perovskite calcium ruthenium trioxide, +1.6% [100] uniaxial strain
functional: CHGNet 0.3.0 (machine-learned potential)
volume: 11.8 Å³ per atom
measured: unstrained CaRuO3 (Pnma): volume = 11.29 Å³/atom (diffraction)

ordered Na0.8Li0.2Br in I4/mmm
functional: PBEsol
volume: 25.1 Å³ per atom